Calculated properties

* tetragonal AuBa2Ge3In4 in P-4m2, #115, substitutional Hg impurity at the In site (Hg_In) (site 3 of 3), 25% Hg: r²SCAN lattice constant c 11.01 Å, mean distance from the doped site to its 5 nearest neighbours 2.803 Å, change in volume per atom -0.641 %
* orthorhombic GaZnZr2 in Fmmm, #69: GGA-PBEsol lattice constant c 7.777 Å, density 7.346 g/cm³, mean distance to the nearest neighbour 2.898 Å, mean distance from Ga to its 12 nearest neighbours 2.944 Å
* O1-nickel(IV) oxide: r2SCAN+D3(BJ) (remark: doubtful) lattice constant c 4.399 Å
* trigonal MoTe4Ti in P-3m1, #164, substitutional I impurity at the Te site (I_Te) (site 1 of 4), 1 in 24: r2SCAN+rVV10 (remark: doubtful: two programs disagree under rev-vdW-DF2) lattice constant c 28.17 Å
* rhombohedral dibismuth tritelluride, substitutional Se impurity at the Bi site (Se_Bi), 25% Se: r2SCAN+rVV10 lattice constant c 29.71 Å, mean distance from the doped site to its 6 nearest neighbours 3.149 Å, change in volume per atom -3.710 %
* trigonal sodium monoxide (Na2O) in P-3m1, #164: GGA-PBEsol (remark: doubtful) lattice constant c 4.871 Å
* chalcopyrite AgGaS2 in I-42d, Ti substituting for Ag, 1 in 8: r²SCAN (remark: doubtful: two programs disagree under PBEsol) lattice constant c 10.55 Å
* rhombohedral bismuth iron oxide, substitutional Ta impurity at the Bi site (Ta_Bi), 1 in 8: r²SCAN (remark: doubtful) lattice constant c 13.95 Å
* rhombohedral Ca3MoO6 in R-3, #148, substitutional P impurity at the O site (P_O) (site 1 of 2), 1 in 24: HSE lattice constant c 11.18 Å, mean distance from the doped site to its nearest neighbour 2.467 Å, change in volume per atom 3.765 %
* LiIrF6 in R-3: r²SCAN lattice constant c 13.61 Å; vs expt.: a = 5.061, c = 13.626 Å (299 K, synchrotron powder XRD)
* tetragonal Au9CuIn2 in P4/mmm, #123, substitutional Ga impurity at the Au site (Ga_Au) (site 4 of 4), 1 in 18: r²SCAN lattice constant c 13.20 Å, mean distance from the doped site to its 12 nearest neighbours 2.900 Å, change in volume per atom 0.483 %
* tetragonal strontium molybdate(VI), substitutional Y impurity at the Mo site (Y_Mo), 25% Y: HSE lattice constant c 12.01 Å, mean distance from the doped site to its 4 nearest neighbours 2.161 Å, change in volume per atom 4.348 %
* monoclinic Ag2BaF8Ti in P2/m, #10: r²SCAN (remark: doubtful: two programs disagree under PBEsol) lattice constant c 5.509 Å
* δ-AuSn in P63/mmc, Pd substituting for Sn, 25% Pd: r²SCAN (remark: doubtful) lattice constant c 5.700 Å
* SrCu2O3 in Cmmm, Co substituting for Cu, 25% Co: r²SCAN lattice constant c 3.495 Å, change in volume per atom 0.609 %
* tetragonal SScZr in P4/nmm, #129, substitutional Mo impurity at the Sc site (Mo_Sc), 1 in 8: r²SCAN (remark: doubtful) lattice constant c 9.192 Å, mean distance from the doped site to its 5 nearest neighbours 2.649 Å
* triclinic Ge3Na2P3 in P-1, #2, substitutional Sn impurity at the P site (Sn_P) (site 3 of 3), 1 in 18: r²SCAN lattice constant c 11.41 Å, change in volume per atom 1.014 %
* KSn2I5 in Fmmm: r²SCAN lattice constant c 15.85 Å
* BiRhF6 in R-3, Pt substituting for Rh, 1 in 4: r²SCAN lattice constant c 15.10 Å, mean distance from the doped site to its 6 nearest neighbours 2.062 Å, change in volume per atom 0.860 %
* trigonal diplatinum silicide (Pt2Si) in P31m, #157, substitutional Ca impurity at the Pt site (Ca_Pt) (4-fold site), 1 in 18: GGA-PBEsol lattice constant c 3.748 Å, mean distance from the doped site to its 4 nearest neighbours 3.058 Å, change in volume per atom 6.101 %
* eldfellite (FeNaO8S2): r²SCAN (remark: not the ground state; doubtful) lattice constant c 7.081 Å; vs expt.: a = 8.02, b = 5.14, c = 7.18 Å (on the paper's own axes)
* tetragonal ytterbium oxide bromide (YbOBr) in P4/nmm, #129, substitutional I impurity at the Br site (I_Br), 1 in 8: r2SCAN+D3(BJ) (remark: doubtful) lattice constant c 8.581 Å
* ZrMo2O8 in P-3m1: HSE06+D3 (remark: doubtful: two programs disagree under rVV10) lattice constant c 6.079 Å
* rhombohedral ordered Mg0.5Hg0.5F in R-3m, #166: r²SCAN (remark: doubtful) lattice constant c 24.23 Å
* hexagonal Bi2O9Si3 in P63/m, #176, substitutional Ir impurity at the Si site (Ir_Si), 1 in 6: HSE lattice constant c 9.798 Å, change in volume per atom -0.453 %
* V2O5 in Fdd2: r²SCAN (remark: doubtful) lattice constant c 5.527 Å
* tetragonal CuIn3Pd12 in P4/mmm, #123, substitutional Cd impurity at the Pd site (Cd_Pd) (site 1 of 5), 1 in 24: r²SCAN (remark: doubtful) lattice constant c 15.39 Å
* Bi2Te3-type indium sesquitelluride in R-3m, #166, substitutional Y impurity at the In site (Y_In), 1 in 14: r2SCAN+rVV10 (remark: doubtful: the cells may differ in a second way, such as a distortion that only some of them made, so their differences needn't come from the stated change) lattice constant c 31.00 Å, change in volume per atom 5.451 %
* tetragonal Al2As7B3Ga2 in I-4m2, #119, substitutional S impurity at the As site (S_As) (site 1 of 4), 14.3% S: r²SCAN lattice constant c 36.79 Å, mean distance from the doped site to its 4 nearest neighbours 2.199 Å, change in volume per atom -1.450 %
* beta-gallium monotelluride, substitutional Pb impurity at the Te site (Pb_Te), 1 in 16: r2SCAN+D3(BJ) (remark: doubtful) lattice constant c 16.98 Å
* cinnabar-type mercury(II) telluride, substitutional Fe impurity at the Hg site (Fe_Hg), 1 in 12: HSE lattice constant c 10.38 Å, mean distance from the doped site to its 2 nearest neighbours 2.707 Å, change in volume per atom -2.375 %
* minium (trilead tetraoxide), substitutional Al impurity at the Pb site (Al_Pb) (3-fold site), 1 in 12: r²SCAN lattice constant c 6.774 Å, mean distance from the doped site to its 3 nearest neighbours 1.763 Å, change in volume per atom -4.192 %